DFT results

With optB88-vdW, we obtain for α-MoSi2 a lattice parameter along the a axis of 3.234 Å and a cell parameter along the c axis of 7.895 Å. Measurements on MoSi2 (I4/mmm) find a = 3.202, c = 7.843 Å (α, tetragonal).
Calculations on rock-salt CrN (Fm-3m) with vdW-DF-cx yield a volume per atom of 8.5 Å³ per atom. When it is measured, the volume is 8.92 Å³/atom (diffraction).
With r2SCAN, we obtain for CsSCN (Pnma, orthorhombic) a bulk elastic modulus of 13 GPa. In the lab, it shows a bulk modulus of 13.2 GPa (adiabatic).
Calculations on Ta4AlC3 MAX phase with rev-vdW-DF2 yield an elastic stiffness constant C33 of 379 GPa, an elastic stiffness constant C44 of 177 GPa and an elastic stiffness constant C66 of 149 GPa.
Calculations on rocksalt EuTe (Fm-3m, cubic) with rVV10 yield a shear modulus of a randomly oriented polycrystal of 24.3 GPa, a polycrystalline Young's modulus E of 59.9 GPa, a Poisson's ratio of a randomly oriented polycrystal of 0.232, an elastic stiffness constant C11 of 99.2 GPa, an elastic stiffness constant C12 of 6.3 GPa and an elastic stiffness constant C13 of 6.3 GPa. Experimentally, it has a C11 of 93.6 GPa (single crystal, 77.6 K, ultrasonic velocities) and a C12 of 6.7 GPa (single crystal, 77.6 K, ultrasonic velocities).
With rev-vdW-DF2, we obtain for K2ZnSn2Se6 (P4/ncc, tetragonal) a ΔHf of -0.72 eV/atom.
Calculations on D024 ZrPd3 with MACE-MPA-0 (a learned potential that was trained on PBE), at its own relaxed structure and not DFT's yield a ΔHf of -0.82 eV/atom. Measurements on it find a formation enthalpy of -337.6 kJ/mol, or -0.8747 eV/atom (powder, direct synthesis calorimetry).
With r²SCAN0, we obtain for rocksalt YSb (Fm-3m, cubic) a lattice parameter along the a axis of 6.201 Å. As measured, YSb (Fm-3m) has a = 6.165 Å (diffraction).